Computed values

Within HSE06 hybrid DFT, Ca$_3$Mg$_6$Ge$_2$Si$_3$ in No. 176 is found to have a theoretical band gap of 0.60 eV.

CuO in No. 2 was studied in r2SCAN+U, where its volume equals 10.1 Å³/atom. In experiments on CuO (C2/c), the volume is 10.13 Å³/atom (diffraction).

Within G0W0@r2SCAN, NaCl-type LuBi is found to have a lifetime of electrons at 2 eV by G0W0 of 14.7 fs, an inelastic mean free path of electrons at 2 eV by G0W0 of 10.1 nm, an inelastic mean free path of electrons at 5 eV by G0W0 of 1.8 nm, a lifetime of holes at 2 eV by G0W0 of 14.8 fs and an inelastic mean free path of holes at 2 eV by G0W0 of 6.4 nm.

Ni$_5$O$_4$S in No. 194 was studied in harmonic phonons (r2SCAN, with PBEsol+U's Born charges), where its lowest optical phonon at Γ (negative if imaginary) by r2SCAN equals 50 cm⁻¹, its highest phonon at Γ without the LO shift by r2SCAN equals 508 cm⁻¹, its lowest phonon among the waves that double the cell (negative if imaginary) by r2SCAN equals 26 cm⁻¹, its most imaginary phonon (negative, or 0 if there is none) by r2SCAN equals 0 cm⁻¹, its top of the phonon spectrum by r2SCAN equals 526 cm⁻¹ and its mean phonon frequency by r2SCAN equals 281 cm⁻¹.

LaPdAs in No. 194 was studied in GGA-PBEsol, where its shear modulus equals 44 GPa and its Young's modulus equals 114 GPa.

Within r2SCAN meta-GGA, Al2Ti2TaNbO12 in Pma2 is found to have a theoretical least direct gap of 2.59 eV.

MgNiB4 in Cmmm was studied in r2SCAN meta-GGA, where its theoretical band gap equals 0.00 eV.

Within r2SCAN+rVV10, AgNbO3 in Pbcm is found to have a formation energy of -2.12 eV/atom.

GdB$_3$O$_6$ in No. 161 was studied in r2SCAN meta-GGA, where its formation energy equals -2.86 eV/atom.

BaGe2Te5 in I-42d was studied in G0W0 with spin-orbit coupling, where its theoretical band gap equals 1.42 eV.

Within G0W0 with spin-orbit coupling, zircon-type BiVO$_4$ is found to have a theoretical band gap of 3.95 eV.

Within r2SCAN meta-GGA, Ag2CdSnSe4 in Pmn21 is found to have a lattice thermal conductivity in its best direction at 300 K by the Boltzmann equation in r2SCAN of 0.68 W/(m K).

Bi$_{12}$SiO$_{20}$ in No. 197 was studied in HSE06 hybrid DFT, where its volume equals 15.9 Å³/atom. When it is measured, the volume is 15.63 Å³/atom (diffraction).

Within r2SCAN meta-GGA, Zn3BeSi2O8 in R3 is found to have a density of 4.05 g/cm³, an energy above competing phases of 18 meV/atom and a cohesive energy of 5.31 eV/atom.

Within r2SCAN meta-GGA, GaAsHI in P3m1 is found to have a theoretical Kane energy of the transition across the least direct gap of 2.32 eV.

TiReGe in No. 189 was studied in r2SCAN meta-GGA, where its density equals 11.33 g/cm³, its energy above competing phases equals -62 meV/atom, its cohesive energy equals 5.89 eV/atom and its states at Fermi level equals 0.21 per eV per atom.

Within DD-r2SCANH with spin-orbit coupling, La$_2$GaN$_3$ in No. 15 is found to have a theoretical band gap of 2.84 eV.

Within r2SCAN meta-GGA, Lu4Zr3O12 in P-1 is found to have an electronic permittivity of 4.29, a lowest optical vibration at Γ of 99 cm⁻¹, a highest vibration at Γ, with the longitudinal shift of 724 cm⁻¹, a mean frequency of the polar vibrations of 196 cm⁻¹ and a least principal static permittivity of 18.0.

Sc6Fe16Ga7Si in Fm-3m was studied in r2SCAN meta-GGA, where its density equals 6.29 g/cm³, its energy above competing phases equals 114 meV/atom, its cohesive energy equals 4.33 eV/atom and its states at Fermi level equals 0.51 per eV per atom.

Within r2SCAN meta-GGA, LuHO in No. 14 is found to have a bulk modulus of 100 GPa.

BeB$_2$O$_4$ in No. 33 was studied in r2SCAN meta-GGA, where its lattice thermal conductivity along a at 300 K by the Boltzmann equation in r2SCAN equals 81.30 W/(m K), its lattice thermal conductivity along b at 300 K by the Boltzmann equation in r2SCAN equals 135.88 W/(m K), its lattice thermal conductivity along c at 300 K by the Boltzmann equation in r2SCAN equals 99.21 W/(m K), its free path beyond which half of the heat is carried at 300 K by the Boltzmann equation in r2SCAN equals 192.3 nm, its mean lattice thermal conductivity with one isotope of each element at 300 K by the Boltzmann equation in r2SCAN equals 107.96 W/(m K) and its share of the heat-carrying phonons' scattering that is by four-phonon collisions at 300 K by the Boltzmann equation in r2SCAN equals 1.3 %.

Within r2SCAN meta-GGA, CuAuInSb in No. 156 is found to have a magnetic moment of 0.00 μB/atom.

Within HSE06 hybrid DFT, K$_3$V$_5$O$_{14}$ in No. 2 is found to have a theoretical band gap of 3.71 eV.

Nb6PtPb in F4132 was studied in r2SCAN meta-GGA, where its density equals 10.97 g/cm³, its energy above competing phases equals 67 meV/atom, its cohesive energy equals 6.07 eV/atom and its states at Fermi level equals 1.08 per eV per atom.

Within r2SCAN meta-GGA, Nb5Mo3 in Im-3m is found to have a magnetic moment of 0.00 μB/atom.

Mg$_9$Ni$_8$O$_{18}$ in No. 150 was studied in r2SCAN+U, where its volume equals 9.3 Å³/atom.

Within Boltzmann transport at a constant relaxation time (r2SCAN's bands fitted to HSE06's, with spin-orbit coupling), La$_5$Ge$_3$N in No. 193 (temperature: 300, bands: hse06, doping: 20) is found to have a Seebeck coefficient with 10²⁰ electrons per cm³ at 300 K from the bands alone of -99 μV/K, a conductivity mass with 10²⁰ electrons per cm³ at 300 K of 0.40 mₑ, a complexity factor with 10²⁰ electrons per cm³ at 300 K of 5.9, a peak power factor with electrons at 300 K for 10 fs of 11.6 μW/(cm K²), a peak power factor with electrons at 300 K for 10 fs along the best axis of 14.4 μW/(cm K²) and a ratio of the best axis's peak power factor with electrons at 300 K to the worst axis's at that doping of 1.9.

LiBe2AlS4 in I-4 (temperature: 300, grain: 20) was studied in Boltzmann equation in PET-MAD, on a structure that the potential relaxed and DFT didn't, where its share of the lattice thermal conductivity that is tunnelling between modes at 300 K by the Boltzmann equation in a learned potential equals 0.25 %, its share of the heat-carrying phonons' scattering that is by four-phonon collisions at 300 K by the Boltzmann equation in a learned potential equals 5.6 %, its free path beyond which half of the heat is carried at 300 K by the Boltzmann equation in a learned potential equals 146.6 nm, its lattice thermal conductivity along a at 300 K by the Boltzmann equation in a learned potential equals 40.80 W/(m K), its lattice thermal conductivity along b at 300 K by the Boltzmann equation in a learned potential equals 40.80 W/(m K) and its lattice thermal conductivity along c at 300 K by the Boltzmann equation in a learned potential equals 35.80 W/(m K).

Within GGA-PBEsol, ScTi4N4 in I4/m is found to have a magnetic moment of 0.00 μB/atom.

Within r2SCAN meta-GGA, a (001)-oriented surface of ThNBr in No. 129 is found to have an ionization potential of 6.17 eV.

Within r2SCAN+U, Nb$_3$V$_5$O$_{20}$ in No. 1 is found to have a density of 3.20 g/cm³ and an energy above competing phases of 14 meV/atom.

Within r2SCAN+rVV10, ZnGa4P4S in Imm2 is found to have a bulk modulus of 87 GPa.